First-principles data

orthorhombic VHf₂Y (space group Pmm2)
functional: GGA-PBE
density of states N(E) averaged over approximately EF ± 0.2 eV: 1.114 states/eV per atom
mean Fermi speed: 2.205 10⁵ m/s
DOS spin polarization near EF: 7.64 %
maximum local spin moment: 1.659 μB

wurtzite indium nitride, -0.75% biaxial strain in the (0001) plane
functional: GGA-PBE
remark: without LO-TO splitting
highest-frequency Γ mode without LO–TO splitting: 547 cm-1
experiment: InN (F-43m): highest zone-centre phonon 457 cm⁻¹ (film, Raman scattering)

orthorhombic Ti₂ZrBa₃O₉ (space group Pmm2)
functional: SCAN
remark: doubtful
directional harmonic mean hole mass ⟨1/mh*⟩⁻¹: 1.329 mₑ

lead telluride (PbTe), atomically thin sheet, on the lattice of SnTe
functional: LDA
ionization energy: 4.46 eV

ZrSiGe2 (space group Pmm2)
functional: LDA
remark: without LO-TO splitting
highest-frequency Γ mode without LO–TO splitting: 355 cm-1

monoclinic NiPtIr₂Si₄ (space group Pm), -1% biaxial strain in the (100) plane
functional: r²SCAN
volume: 13.8 Å³ per atom

tetragonal In₅P₄Sb (space group I4̄)
functional: GGA-PBEsol
heat of formation: -0.16 eV/atom

Janus SnSSe (space group P3m1), -0.8% biaxial strain in the (0001) plane
functional: GW (G0W0@PBE)
computed lowest direct band-gap energy E_dir: 2.013 eV

tetragonal Ni₃Pd₃FeMn (space group P4mm)
functional: GGA-PBE
heat of formation: -0.10 eV/atom

monoclinic chromium(II) fluoride (CrF₂) (space group P2₁/c)
functional: r²SCAN+rVV10
volume: 12.8 Å³ per atom
experiment: volume 12.96 Å³/atom (diffraction)

monoclinic Sn₂ZnGeO₄ (space group Cm)
functional: LDA
computed lowest direct band-gap energy E_dir: 1.212 eV

rhombohedral CuAl (space group R3̄m), +2.4% uniaxial strain along [0001], other dimensions held
functional: GGA-PBEsol
mean NN distance: 2.620 Å
shortest Al nearest-neighbour distance: 2.620 Å
largest Al–ligand distance in the first coordination shell: 2.750 Å

orthorhombic WNb₃Se₈ (space group Cmmm), at 6 GPa
functional: GGA-PBEsol
volume: 21.1 Å³ per atom

rhombohedral Nb₂LiNaO₆ (space group R3)
functional: PET-OMAD-S+D3(BJ) (machine-learned potential)
volume: 11.1 Å³ per atom

Na4LiF5 (space group R-3m)
functional: WC
volume: 11.8 Å³ per atom

tetragonal TiHfN₂ (space group P4/mmm)
functional: PET-OMat-S (machine-learned potential)
elastic constant C44: 111.3 GPa
Hill-averaged Poisson ratio: 0.272
speed of sound (longitudinal, polycrystalline): 6.769 km/s
transverse elastic wave velocity in the polycrystal: 3.791 km/s
Debye temperature (elastic): 568.6 K

monoclinic yttria (Y₂O₃) (space group P2₁/m), +0.75% biaxial strain in the (010) plane
functional: r²SCAN
cell length a: 9.170 Å
length of lattice vector b: 3.370 Å
c lattice constant: 9.352 Å
density: 5.411 g/cm³
mean NN distance: 2.259 Å
shortest O nearest-neighbour distance: 2.202 Å
experiment: unstrained Y2O3 (bcc, Ia-3): density 5.03 g/cm³

trigonal Hf₂GeO₆ (space group P3̄m1), on the lattice of Hf2ZrO6
functional: GGA-PBE
mean NN distance: 2.164 Å
Ge-site bond length averaged over the 8 nearest neighbours: 2.159 Å

tetragonal IrSrBaO₄ (space group I4mm)
functional: SevenNet-l3i5 (machine-learned potential)
heat of formation: -1.89 eV/atom

MgFeO2 (space group Pmmm), +0.5% biaxial strain in the (001) plane
functional: GGA-PBE
magnetization M: 0.00 μB/atom

monoclinic Pt₃Se₄Te₂ (space group C2/m), at 1.5 GPa
functional: optB88-vdW
remark: doubtful
density of states N(E) averaged over approximately EF ± 0.2 eV: 0.297 states/eV per atom

monoclinic Mo₃TaS₅Se₃ (space group Pm), +1.5% uniaxial strain along [001]
functional: PBE+D3(BJ)
cell length a: 5.602 Å
length of lattice vector b: 3.235 Å
c lattice constant: 12.43 Å
density: 6.386 g/cm³
mean NN distance: 2.442 Å
shortest S nearest-neighbour distance: 2.406 Å

smithsonite (zinc carbonate), +1% biaxial strain in the (0001) plane
functional: GGA-PBEsol
softest optical mode frequency at q = 0 (negative if unstable): 146.9 cm-1
ε∞ (isotropic average): 3.493
n_avg (long-wavelength limit, mean over directions): 1.869
double refraction (ne − no): -0.265
experiment: unstrained ZnCO3 (R-3c): refractive index 1.7; unstrained ZnCO3 (smithsonite, R-3c): size of the birefringence 0.228 (at 589 nm)

orthorhombic Zr₃HfO₈ (space group Pmm2)
functional: GGA-PBE
computed lowest direct band-gap energy E_dir: 4.228 eV

tetragonal In₅PAs₄ (space group I4̄m2), +1.5% uniaxial strain along [110]
functional: r²SCAN
average strain perpendicular to the loading direction: -0.518 %

TaAl5 (space group P-3m1)
functional: GGA-PBEsol
bulk elastic modulus: 100 GPa

HfSnO4 (space group R-3m)
functional: GGA-PBEsol
remark: without LO-TO splitting
highest-frequency Γ mode without LO–TO splitting: 556 cm-1

rhombohedral Cu₇Rh₄Gd₃Dy₁₀ (space group R3m)
functional: PBE+U
heat of formation: -0.33 eV/atom

tetragonal MnMg₄O₅ (space group I4/mmm), +2% biaxial strain in the (001) plane, other dimensions held
functional: GGA-PBEsol
magnetization M: 0.48 μB/atom

Sr2PbTiO6 (space group I4/m)
functional: GGA-PBEsol
electron band mass: 0.40 mₑ

orthorhombic PVO₄ (space group Cmmm)
functional: GGA-PBEsol
remark: not the ground state
density: 4.703 g/cm³
mean NN distance: 1.740 Å
cell length a: 6.161 Å
length of lattice vector b: 6.303 Å
c lattice constant: 2.653 Å
V-site bond length averaged over the 6 nearest neighbours: 1.963 Å

tetragonal Ni₂AsBr (space group P4̄m2)
functional: MACE-MPA-0 (machine-learned potential)
softest optical mode frequency at q = 0 (negative if unstable): 80.23 cm-1